Calculated properties

[PBEsol+U] cubic SrTiO3 (space group Pm-3m), F substituting for O, 1 in 24: calculated largest gap near EF = 2.270 eV, calculated energy of the lowest unoccupied state relative to the highest occupied state = 0.000 eV; vs experimental value: undoped SrTiO3 (Pm-3m): band gap 3.2 eV (298 K)
[r²SCANh] In₃P₂As (space group P3m1): calculated largest gap near EF = 1.186 eV, calculated energy of the lowest unoccupied state relative to the highest occupied state = 1.186 eV
[DFT-PBE] InP₃ (space group R3̄m): unit cell dimension a = 7.521 Å, c = 10.18 Å; vs experimental value: a = 7.449, c = 9.885 Å (X-ray diffraction)
[DFT-r2SCAN] GaAlO3 (space group R32), neutral H interstitial, 40-atom cell: maximum host-atom displacement = 0.236 Å
[DFT (LDA)] BN (space group P6̄m2), ultrathin sheet, 3 ML: EA = 1.73 eV; vs experimental value: BN (cubic, F-43m): electron affinity -0.3 eV
[rev-vdW-DF2] MoWS4 (space group P-6m2), neutral S vacancy (next to 3 Mo), 24-atom cell, from the pure elements (remark: doubtful: it includes the strain energy of another functional's geometry): E_form = 3.14 eV
[LAK] ordered InSe₀.₅S₀.₅ (space group P6₃mc) (remark: doubtful: it includes the strain energy of another functional's geometry): enthalpy of formation = -0.76 eV/atom
[optB88-vdW] WNbS₂Se₂ (space group P3m1), P substitutional on Se (next to 3 Nb), 1 out of 8: DOS within ~0.4 eV of EF = 0.410 states/eV per atom
[r²SCAN+rVV10] rhombohedral CrCl₃ (space group R3̄), neutral Cl vacancy, 32-atom supercell, Cl-rich conditions: E_form = 2.90 eV
[DFT-r2SCAN] cubic Laves phase TiCo₂, neutral antisite Ti on the Co sublattice, 24-atom supercell, Co-rich conditions (remark: doubtful: it includes the strain energy of another functional's geometry): E_form = 0.58 eV
[DFT-r2SCAN] Pt₂Al₃ (space group P3̄m1), Ga substitutional on Al (11-fold site), -0.8% biaxial strain in the (0001) plane, 1/27 doping: DOS within ~0.4 eV of EF = 0.174 states/eV per atom
[MACE-MPA-0 (machine-learned potential)] CdSiAs₂ (space group R3m): cell volume per atom = 26.2 Å³/atom
[SevenNet-0 (machine-learned potential)] ilmenite NaBiO3 (space group R-3), (11-20) surface, 8.4 Å film: surface energy σ = 0.79 J/m2
[PBE+D3(BJ)] rutile SnO₂, (001) face, 8.1 Å slab (remark: doubtful: it includes the strain energy of another functional's geometry): surface energy σ = 2.15 J/m2
[DFT (LDA)] Hf₂VS₃Te₃ (space group Cm), ultrathin sheet, 2 ML (remark: doubtful: the average over energy may be far from the value at the Fermi level itself, and can even change the other way): DOS within ~0.2 eV of EF = 0.710 states/eV per atom
[PBE+D3(BJ)] Sb₂S₃ (space group R3̄m), Cl substitutional on S (6-fold site), -0.5% biaxial strain in the (0001) plane, 1/21 doping: unit cell dimension a = 3.859 Å, c = 27.67 Å, average nearest-neighbor distance at the 6-coordinate dopant site = 2.997 Å, relative variation of the volume per atom = 1.206 %
[optB88-vdW] Bi₅SbTe₆ (space group P3m1), neutral Te vacancy (site 6 of 6), 36-atom cell, chemical potentials of the pure elements (remark: doubtful: it includes the strain energy of another functional's geometry): E_form = 1.82 eV
[PET-OMAD-S (machine-learned potential)] Na₈MgIn₃Pb₄ (space group P6̄m2): enthalpy of formation = -0.12 eV/atom
[DFT-r2SCAN] ordered Sc₀.₅Ga₀.₅N (space group P3m1): unit cell dimension a = 3.373 Å, c = 5.266 Å
[HSE06@PBE] GeSi2N4 (space group P21/m), (010) surface, 7.4 Å film: calculated band gap = 2.34 eV
[HSE03] ordered AlP₀.₅As₀.₅ (space group P4̄m2): calculated largest gap near EF = 1.771 eV, calculated energy of the lowest unoccupied state relative to the highest occupied state = 1.771 eV
[DFT-PBEsol] Pt₄Bi₇Sb (space group R3), neutral antisite Sb on the Pt sublattice (next to 6 Bi), supercell of 24 atoms: DOS within ~0.4 eV of EF = 0.413 states/eV per atom
[PET-OMAD-S+D3(BJ) (machine-learned potential)] ordered WS₀.₅Se₁.₅ (space group P3m1), vanadium substitutional on W (next to 3 S and 3 Se), 1 out of 8: substitutional energy = -0.59 eV
[DFT-r2SCAN] LaGe2NbO8 (space group I-4m2) (remark: doubtful): conduction-band effective mass = 2.75 m0
[DFT-PBE] HfZr₂TiO₈ (space group C222): cell volume per atom = 13.7 Å³/atom
[MACE-MPA-0 (machine-learned potential)] In2Al8P5Sb2As3 (space group Cm): enthalpy of formation = -0.40 eV/atom
[DFT-PBEsol] Ag₂SbPS₆ (space group Cm): harmonic mean of the directional hole effective masses = 0.987 m0
[DFT-PBE] ordered Hf₀.₆Zr₀.₄N (space group C2/m), neutral interstitial N, supercell of 30 atoms: DOS within ~0.4 eV of EF = 0.256 states/eV per atom
[DFT-PBE] hexagonal TaSi₂, (0001) face, 10.9 Å slab: work function φ = 4.35 eV; vs experimental value: TaSi2 (P6222): work function 4.71 eV (298 K)
[PBEsol+D3(BJ)] chalcopyrite AgAlS₂ (remark: doubtful: it includes the strain energy of another functional's geometry): enthalpy of formation = -0.80 eV/atom
[DFT-PBE] alpha-Si₃N₄, neutral interstitial Si, 28-atom supercell, N-rich conditions: E_form = 8.38 eV
[PET-OMat-S (machine-learned potential)] NiTiO3 (space group R3c) (remark: not the ground state): highest zone-center phonon frequency of the computed cell = 755.0 cm^-1